DFT results

Na3Sr3FeAs4 [P63mc] by DFT-r2SCAN -> average volume per atom 27.1 Å³ per atom
orthorhombic Na2PdS2 [Cmc21, #36] by r²SCAN+rVV10 -> average volume per atom 19.6 Å³ per atom
RaCl2 [Fm-3m] by DFT-PBE -> average volume per atom 36.1 Å³ per atom
trigonal LiAcSiS4 [P31, #144] by HSEsol -> average volume per atom 22.5 Å³ per atom
AgCoF5 [P2/m] by r²SCAN+U -> average volume per atom 14.0 Å³ per atom; vs experiment: AgCoF5 (C2/c): volume 13.41 Å³/atom (293 K, diffraction)
orthorhombic BiIrSe2S [Pnma, #62] by r²SCAN+rVV10 -> average volume per atom 22.4 Å³ per atom
BaAl2B2O7 [Pmn21] by DFT-HSE06 -> average volume per atom 11.0 Å³ per atom
monoclinic Ag2HfSe3 [C2/m, #12] by r²SCAN+rVV10 -> average volume per atom 22.0 Å³ per atom
Fe2P-type MnFeP by DFT-r2SCAN -> average volume per atom 11.5 Å³ per atom
Zn3(SO4)2(TeO3) [P1] by DFT-r2SCAN -> average volume per atom 13.0 Å³ per atom
tetragonal KBe2F5 [I-42m, #121] by r²SCAN+rVV10 -> average volume per atom 15.6 Å³ per atom
monoclinic Cs4Sn2I7Br5 [Pm, #6] by r²SCAN+rVV10 -> average volume per atom 40.2 Å³ per atom
hexagonal Mn3Fe3Si2P [P-62m, #189] by DFT-PBE -> average volume per atom 11.8 Å³ per atom
cubic Na4SiS4 [P-43m, #215] by DFT-PBE -> average volume per atom 22.1 Å³ per atom
hexagonal TiW2MoC4 [P63/mmc, #194] by DFT-r2SCAN -> average volume per atom 10.2 Å³ per atom
orthorhombic ScFeSi [Pnma, #62], non-spin-polarized by DFT-r2SCAN -> average volume per atom 14.5 Å³ per atom